Compound  Symmetry  System  Functional  Remark  Result  observed
CdI2-type MgI2  P-3m1  -  r²SCAN  -  E_coh 2.63 eV atom⁻¹  cohesive energy 174.3 kcal/mol (298 K)
Bi7O5F11  C2  -  HSE06+D3  -  calculated electronic band gap 5.37 eV  band gap 4.05 eV (UV-vis diffuse reflectance)
CaPtO3  Cmcm  -  PBE  -  calculated electronic band gap 1.19 eV  -
Ca4LaO(BO3)3  Cm  -  RPBE  -  atomic volume 13.7 Å³/atom  volume 13.01 Å³/atom (diffraction)
AlBr3 (aluminum tribromide)  P2_1/c  -  MACE-MPA-0 (a learned potential that was trained on PBE), at its own relaxed structure and not DFT's  -  E_form -1.12 eV atom⁻¹  formation enthalpy -527.2 kJ/mol (298.15 K, evaluated thermochemical table)
chalcanthite (CuSO4·5H2O)  -  -  r2SCAN+D3  -  atomic volume 8.3 Å³/atom  volume 8.55 Å³/atom (295 K, diffraction)
double perovskite barium nickel tungstate  -  -  PBEsol  -  E_form -2.39 eV atom⁻¹  -
W10O29  P2/m  -  rev-vdW-DF2  -  W spin moment 0.00 Bohr magnetons  -
sillenite-type bismuth silicon oxide  -  -  HSE06+D3  -  calculated E_g (direct) 3.95 eV  -
WOCl4 (tungsten oxytetrachloride)  I4  -  HSE06, corrected for spin-orbit coupling  -  E_form -1.21 eV atom⁻¹  formation enthalpy -161.7 kcal/mol
CaIrO3  Cmcm  -  HSEsol  -  atomic volume 11.0 Å³/atom  volume 11.29 Å³/atom (2 K, diffraction)
alpha′-gallium(III) sulfide  Cc  -  r2SCANh  the highest polar mode's  TO phonon frequency at Γ 413 cm-1  Ga2S3 (γ, F-43m): zone-centre TO phonon 9.45 THz (298 K, infrared reflectivity)
chalcopyrite manganese germanium diphosphide  -  using the r²SCAN-relaxed structure  PBEsol with its own U and V  -  Mn spin moment 4.23 Bohr magnetons  -
Li2ZnGe  F-43m  -  r2SCAN0  -  E_form -0.39 eV atom⁻¹  -
perovskite praseodymium scandate  -  -  RPBE  -  E_form -3.25 eV atom⁻¹  -
melonite (nickel ditelluride)  -  -  HSE06+D3  D3 may have made this false  θ_D 268 K  -
Rb2CO3  P21/c  -  HSE06  -  a-axis lattice constant 5.908 angstrom; length of lattice vector b 10.066 angstrom; cell parameter along the c axis 7.628 angstrom; lattice parameter β 95.83 deg  -
MgNi3C  Pm-3m  -  rVV10  -  magnetic moment per atom 0.00 Bohr magnetons per atom  -
Li2GeO3 (lithium metagermanate)  Cmc2_1  -  r²SCAN  the highest of several in any direction  zone-center LO phonon frequency 922 cm-1  -
double perovskite barium gadolinium niobate  I4/m  -  PBE0  -  a-axis lattice constant 5.979 angstrom; cell parameter along the c axis 8.542 angstrom  a = 5.996, c = 8.515 Å (powder, 295 K, combined synchrotron X-ray and neutron Rietveld refinement)
Ni (nickel)  -  -  BLYP  -  atomic volume 11.4 Å³/atom  volume 10.94 Å³/atom (diffraction)
CsMnBr3 (cesium manganese bromide)  P6_3/mmc  -  RPBE, Reuss's bound, as under hydrostatic pressure  -  bulk elastic modulus 8 GPa  -
ReCl3 (rhenium trichloride)  R-3m  -  HSE06  it relaxed far from the starting structure  a-axis lattice constant 10.244 angstrom; cell parameter along the c axis 24.823 angstrom  a = 10.33, c = 20.36 Å (single crystal, high-temperature form, hexagonal axes, X-ray diffraction)
Li2TiGeO5  P4/nmm  r2SCAN-D4 optimized structure  r²SCAN  -  optical permittivity ε_opt 3.51  -
Li2In2GeSe6  Cc  -  PBE+D3  -  atomic volume 25.1 Å³/atom  volume 25.68 Å³/atom (296 K, diffraction)
MAX-phase Ti2GeC  -  -  SCAN  -  a-axis lattice constant 3.073 angstrom; cell parameter along the c axis 12.875 angstrom  a = 3.078 Å (powder)
SrBi2Nb2O9  Cmc21  -  r2SCAN0  without LO-TO splitting  ω_max(Γ) 930 cm-1  -
monoclinic chlorate of potash  -  -  r²SCAN  -  calculated E_g (direct) 5.98 eV  band gap 8.0 eV (reflection and photoemission yield spectra)
Ag2CrO4  Pnma  -  r2SCANh  -  E_form -1.08 eV atom⁻¹  formation enthalpy -731.5 kJ/mol (298 K, Barin's thermochemical tables)
YAuGe  P6_3mc  -  r2SCAN0  -  atomic volume 20.6 Å³/atom  volume 20.52 Å³/atom (diffraction)
NaBa2Cu3S5  C2/m  -  vdW-DF-cx  -  a-axis lattice constant 16.343 angstrom; length of lattice vector b 5.497 angstrom; cell parameter along the c axis 10.261 angstrom; lattice parameter β 98.49 deg  -
LaNiO2  P4/mmm  -  rVV10  -  polycrystalline shear modulus G 62.5 GPa; isotropic Young's modulus 164 GPa; polycrystalline Poisson's ratio ν 0.314; elastic constant C11 283 GPa; elastic constant C12 131 GPa; elastic constant C13 69.1 GPa  -